Simulation summary

crystal & space group & measured & method & remark & result \\
\hline
trigonal Cd$_2$Zn$_2$S$_3$Te & P3m1, trigonal & - & PET-MAD-S 1.6 (machine-learned potential) & - & Hill-averaged shear modulus G$_H$ 19.85 GPa; Hill-averaged Young's modulus 53.35 GPa; elastic constant C$_{11}$ 80.43 GPa; elastic constant C$_{12}$ 42.96 GPa; elastic constant C$_{13}$ 39.16 GPa; elastic constant C$_{33}$ 113.1 GPa \\
Bi3SbSe3Te3 & Pm & - & PET-OMAD-S+D3(BJ) (machine-learned potential) & - & Hill-averaged shear modulus G$_H$ 21.83 GPa; Hill-averaged Young's modulus 56.22 GPa; Poisson's ratio (Voigt–Reuss–Hill average) 0.288 \\
orthorhombic Cd$_3$ZnSe$_2$S$_2$ & Pmm2, orthorhombic & - & GGA-PBE & - & Hill-averaged shear modulus G$_H$ 18.60 GPa; Hill-averaged Young's modulus 49.80 GPa; energy of mixing ΔE$_{mix}$ (reference states: Cd$_3$ZnSe$_4$ and Cd$_3$ZnS$_4$, both in space group Pmm2) 8.507 meV per atom \\
hexagonal La$_2$Zn$_6$Sn$_3$ & P-62m, hexagonal & - & PET-OMat-S (machine-learned potential) & - & Hill-averaged shear modulus G$_H$ 28.89 GPa; Hill-averaged Young's modulus 74.79 GPa; elastic constant C$_{11}$ 101.2 GPa; elastic constant C$_{12}$ 45.10 GPa; elastic constant C$_{13}$ 41.23 GPa; elastic constant C$_{33}$ 89.53 GPa \\
HfZrCN & P3m1 & - & SevenNet-l3i5 (machine-learned potential) & - & Hill-averaged shear modulus G$_H$ 120.3 GPa; Hill-averaged Young's modulus 308.7 GPa; elastic constant C$_{11}$ 410.6 GPa; elastic constant C$_{12}$ 154.7 GPa; elastic constant C$_{13}$ 134.9 GPa; elastic constant C$_{33}$ 465.5 GPa \\
Os2CrFeSb6As2 & Cm & - & PET-OMat-S (machine-learned potential) & - & Hill-averaged shear modulus G$_H$ 68.57 GPa; Hill-averaged Young's modulus 169.9 GPa; highest Gamma-point phonon wavenumber of the calculated cell 305.7 cm^-1; energy of mixing ΔE$_{mix}$ (reference states: OsFeSb$_3$As and OsCrSb$_3$As, both in space group Pm) -6.483 meV per atom \\
monoclinic Mg$_3$ZnSSeTe$_2$ & Pm, monoclinic & - & PET-OMat-S (machine-learned potential) & - & Hill-averaged shear modulus G$_H$ 15.94 GPa; Hill-averaged Young's modulus 42.42 GPa; highest Gamma-point phonon wavenumber of the calculated cell 318.1 cm^-1; energy of mixing ΔE$_{mix}$ (reference states: Mg$_4$SSeTe$_2$ and Zn$_4$SSeTe$_2$, both in space group Pm) 28.36 meV per atom; Poisson's ratio (Voigt–Reuss–Hill average) 0.330; polycrystalline longitudinal sound velocity 4.133 km s⁻¹ \\
cubic Rb$_2$SnI$_6$ & - & - & GGA-PBEsol & doubtful & Hill-averaged shear modulus G$_H$ 2.57 GPa; Hill-averaged Young's modulus 7.20 GPa; elastic constant C$_{11}$ 12.62 GPa; elastic constant C$_{12}$ 12.29 GPa; elastic constant C$_{44}$ 7.78 GPa; Poisson's ratio (Voigt–Reuss–Hill average) 0.403 \\
monoclinic CsRbNa$_2$H$_4$O$_4$ & Cm, monoclinic & - & GGA-PBE & - & Hill-averaged shear modulus G$_H$ 4.53 GPa; Hill-averaged Young's modulus 11.79 GPa; highest Gamma-point phonon wavenumber of the calculated cell 3729 cm^-1; Poisson's ratio (Voigt–Reuss–Hill average) 0.302; polycrystalline longitudinal sound velocity 2.541 km s⁻¹; S-wave velocity of the polycrystalline material 1.352 km s⁻¹ \\
Cd5HgS3Te3 & P3m1 & - & PET-OMat-S (machine-learned potential) & - & Hill-averaged shear modulus G$_H$ 13.07 GPa; Hill-averaged Young's modulus 35.43 GPa; elastic constant C$_{11}$ 58.93 GPa; elastic constant C$_{12}$ 33.58 GPa; elastic constant C$_{13}$ 27.81 GPa; elastic constant C$_{33}$ 71.86 GPa \\
cubic Cs$_2$CaZnBr$_6$ & Fm-3m, cubic & - & PET-MAD-S 1.6 (machine-learned potential) & - & Hill-averaged shear modulus G$_H$ 13.37 GPa; Hill-averaged Young's modulus 34.23 GPa; elastic constant C$_{11}$ 42.06 GPa; elastic constant C$_{12}$ 17.85 GPa; elastic constant C$_{44}$ 14.29 GPa \\
orthorhombic Sr$_5$CdO$_6$ & Pmmm, orthorhombic & - & SevenNet-l3i5 (machine-learned potential) & - & Hill-averaged shear modulus G$_H$ 48.90 GPa; Hill-averaged Young's modulus 123.4 GPa; Poisson's ratio (Voigt–Reuss–Hill average) 0.262; polycrystalline longitudinal sound velocity 5.359 km s⁻¹; S-wave velocity of the polycrystalline material 3.043 km s⁻¹; elastic Debye temperature θ$_D$ 392.2 K \\
tetragonal Ni$_{12}$Ge$_2$AlSi & I4/mmm, tetragonal & - & MACE-MPA-0 (machine-learned potential) & - & Hill-averaged shear modulus G$_H$ 80.38 GPa; Hill-averaged Young's modulus 210.3 GPa; highest Gamma-point phonon wavenumber of the calculated cell 318.5 cm^-1; energy of mixing ΔE$_{mix}$ (reference states: Ni$_6$GeSi and Ni$_6$GeAl, both in space group P4/mmm) 2.464 meV per atom; Poisson's ratio (Voigt–Reuss–Hill average) 0.308; polycrystalline longitudinal sound velocity 5.886 km s⁻¹ \\
orthorhombic Sn$_4$Si$_3$GeO$_{16}$ & Immm, orthorhombic & - & MACE-MPA-0 (machine-learned potential) & - & Hill-averaged shear modulus G$_H$ 122.5 GPa; Hill-averaged Young's modulus 308.9 GPa; highest Gamma-point phonon wavenumber of the calculated cell 799.7 cm^-1; energy of mixing ΔE$_{mix}$ (reference states: SnGeO$_4$ and SnSiO$_4$, both in space group Cmmm) 1.746 meV per atom \\
monoclinic ordered Hf$_{0.5}$Zr$_{0.5}$Cl$_4$ & P2, monoclinic & - & LDA & - & Hill-averaged shear modulus G$_H$ 9.94 GPa; Hill-averaged Young's modulus 25.65 GPa; highest Gamma-point phonon wavenumber of the calculated cell 408.6 cm^-1; energy of mixing ΔE$_{mix}$ (reference states: HfCl$_4$ and ZrCl$_4$, both in space group P2/c) -0.217 meV per atom \\
Nb2Si3C5 & R3m & - & MACE-MPA-0 (machine-learned potential) & - & Hill-averaged shear modulus G$_H$ 79.82 GPa; Hill-averaged Young's modulus 207.7 GPa; elastic constant C$_{11}$ 301.6 GPa; elastic constant C$_{12}$ 116.3 GPa; elastic constant C$_{13}$ 118.7 GPa; elastic constant C$_{33}$ 258.6 GPa \\
rhombohedral Zr$_5$C$_2$N$_3$ & R-3m, rhombohedral & - & PET-OMat-S (machine-learned potential) & - & Hill-averaged shear modulus G$_H$ 144.5 GPa; Hill-averaged Young's modulus 358.3 GPa; elastic constant C$_{11}$ 419.1 GPa; elastic constant C$_{12}$ 130.0 GPa; elastic constant C$_{13}$ 141.8 GPa; elastic constant C$_{33}$ 397.6 GPa \\
Sn5Si3 & P-43m & - & PET-OMAD-S (machine-learned potential) & - & Hill-averaged shear modulus G$_H$ 23.91 GPa; Hill-averaged Young's modulus 62.09 GPa; highest Gamma-point phonon wavenumber of the calculated cell 323.4 cm^-1; mixing energy relative to Si and Sn in the Fd-3m structure 128.0 meV per atom \\
monoclinic ordered In$_{0.75}$Ga$_{0.25}$Se & P2$_1$/m, monoclinic & - & PET-OMat-S+D3(BJ) (machine-learned potential) & - & Hill-averaged shear modulus G$_H$ 15.36 GPa; Hill-averaged Young's modulus 39.18 GPa; Poisson's ratio (Voigt–Reuss–Hill average) 0.275 \\
rhombohedral NiHfO$_3$ & R-3, rhombohedral & - & CHGNet 0.3.0 (machine-learned potential) & - & Hill-averaged shear modulus G$_H$ 52.58 GPa; Hill-averaged Young's modulus 139.8 GPa; elastic constant C$_{11}$ 237.5 GPa; elastic constant C$_{12}$ 124.2 GPa; elastic constant C$_{13}$ 89.49 GPa; elastic constant C$_{33}$ 172.8 GPa \\
rhombohedral AlGaS$_3$ & R3c, rhombohedral & - & PET-OMat-S (machine-learned potential) & - & Hill-averaged shear modulus G$_H$ 37.68 GPa; Hill-averaged Young's modulus 99.10 GPa; elastic constant C$_{11}$ 153.7 GPa; elastic constant C$_{12}$ 69.43 GPa; elastic constant C$_{13}$ 51.06 GPa; elastic constant C$_{33}$ 154.1 GPa \\
trigonal Zr$_{10}$SiAsSb$_6$ & P-31m, trigonal & - & MACE-MPA-0 (machine-learned potential) & - & Hill-averaged shear modulus G$_H$ 73.38 GPa; Hill-averaged Young's modulus 184.6 GPa; highest Gamma-point phonon wavenumber of the calculated cell 313.8 cm^-1; energy of mixing ΔE$_{mix}$ (reference states: Zr$_5$SiSb$_3$ and Zr$_5$AsSb$_3$, both in space group P63/mcm) -1.314 meV per atom; Poisson's ratio (Voigt–Reuss–Hill average) 0.258; polycrystalline longitudinal sound velocity 5.440 km s⁻¹ \\
Li2Pt3SN8 & R-3m & - & PET-MAD-S 1.6 (machine-learned potential) & - & Hill-averaged shear modulus G$_H$ 64.25 GPa; Hill-averaged Young's modulus 169.2 GPa; elastic constant C$_{11}$ 227.9 GPa; elastic constant C$_{12}$ 109.7 GPa; elastic constant C$_{13}$ 98.35 GPa; elastic constant C$_{33}$ 334.4 GPa \\
Mo & Im-3m & shear modulus = 126 GPa (polycrystal, 293 K), Young's modulus = 324 GPa (wire), C11 = 440.8 GPa (single crystal, 298 K, adiabatic), C12 = 173 GPa (bcc), C44 = 110 GPa (bcc, single crystal, 298 K), Poisson's ratio = 0.32 & MACE-MPA-0 (machine-learned potential) & - & Hill-averaged shear modulus G$_H$ 109.4 GPa; Hill-averaged Young's modulus 293.5 GPa; elastic constant C$_{11}$ 515.8 GPa; elastic constant C$_{12}$ 202.8 GPa; elastic constant C$_{44}$ 85.86 GPa; Poisson's ratio (Voigt–Reuss–Hill average) 0.341 \\
orthorhombic ordered WGe$_{0.5}$Si$_{1.5}$ & Aem2, orthorhombic & - & MACE-MPA-0 (machine-learned potential) & - & Hill-averaged shear modulus G$_H$ 178.8 GPa; Hill-averaged Young's modulus 439.7 GPa; Poisson's ratio (Voigt–Reuss–Hill average) 0.230 \\
rhombohedral CuInGe$_2$O$_6$ & R3, rhombohedral & - & MACE-MPA-0 (machine-learned potential) & - & Hill-averaged shear modulus G$_H$ 56.64 GPa; Hill-averaged Young's modulus 149.0 GPa; elastic constant C$_{11}$ 285.5 GPa; elastic constant C$_{12}$ 129.0 GPa; elastic constant C$_{13}$ 71.93 GPa; elastic constant C$_{33}$ 162.8 GPa \\
coloradoite (HgTe) & - & shear modulus = 14.7 GPa, Young's modulus = 39.4 GPa (290 K, Hill average from single-crystal stiffnesses), C11 = 54.1 GPa (300 K), C12 = 38.1 GPa (zincblende, 290 K), C44 = 21.1 GPa (zinc blende, 300 K), Poisson's ratio = 0.344 (isotropic average of measured elastic constants) & PET-OMAD-S (machine-learned potential) & - & Hill-averaged shear modulus G$_H$ 8.70 GPa; Hill-averaged Young's modulus 24.23 GPa; elastic constant C$_{11}$ 42.45 GPa; elastic constant C$_{12}$ 34.89 GPa; elastic constant C$_{44}$ 15.05 GPa; Poisson's ratio (Voigt–Reuss–Hill average) 0.392 \\
InGa2Al3As4P2 & P1 & - & GFN1-xTB (tight binding) & - & Hill-averaged shear modulus G$_H$ 24.10 GPa; Hill-averaged Young's modulus 62.99 GPa; highest Gamma-point phonon wavenumber of the calculated cell 414.9 cm^-1; Poisson's ratio (Voigt–Reuss–Hill average) 0.307; calculated Vickers hardness (empirical relation) 3.639 GPa; polycrystalline longitudinal sound velocity 4.513 km s⁻¹ \\
Al4As3P & P-43m & - & GFN1-xTB (tight binding) & - & Hill-averaged shear modulus G$_H$ 30.46 GPa; Hill-averaged Young's modulus 79.59 GPa; highest Gamma-point phonon wavenumber of the calculated cell 386.3 cm^-1; energy of mixing ΔE$_{mix}$ (reference states: AlP and AlAs, both in space group F-43m) -20.06 meV per atom; Poisson's ratio (Voigt–Reuss–Hill average) 0.306; calculated Vickers hardness (empirical relation) 4.600 GPa \\
orthorhombic Ti$_3$NbC$_2$ & Imm2, orthorhombic & - & PET-MAD-S 1.6 (machine-learned potential) & - & Hill-averaged shear modulus G$_H$ 59.08 GPa; Hill-averaged Young's modulus 157.3 GPa; Poisson's ratio (Voigt–Reuss–Hill average) 0.331 \\
monoclinic Al$_2$B$_2$As$_3$Sb & Cm, monoclinic & - & GGA-PBEsol & doubtful & Hill-averaged shear modulus G$_H$ 28.95 GPa; Hill-averaged Young's modulus 75.39 GPa; Poisson's ratio (Voigt–Reuss–Hill average) 0.302; calculated Vickers hardness (empirical relation) 4.371 GPa; polycrystalline longitudinal sound velocity 4.712 km s⁻¹; S-wave velocity of the polycrystalline material 2.509 km s⁻¹ \\
galena (PbS) & Fm-3m, cubic & shear modulus = 33 GPa (cubic, polycrystal, 293 K, isotropic average from single-crystal data), Young's modulus = 70.2 GPa (rock salt, ultrasonic sound velocity), C11 = 124 GPa, C12 = 29.8 GPa (300 K), C44 = 25 GPa (single crystal), Poisson's ratio = 0.276 (isotropic average of measured elastic constants) & AM05 & - & Hill-averaged shear modulus G$_H$ 31.57 GPa; Hill-averaged Young's modulus 79.60 GPa; elastic constant C$_{11}$ 137.9 GPa; elastic constant C$_{12}$ 14.30 GPa; elastic constant C$_{44}$ 19.42 GPa; Poisson's ratio (Voigt–Reuss–Hill average) 0.261 \\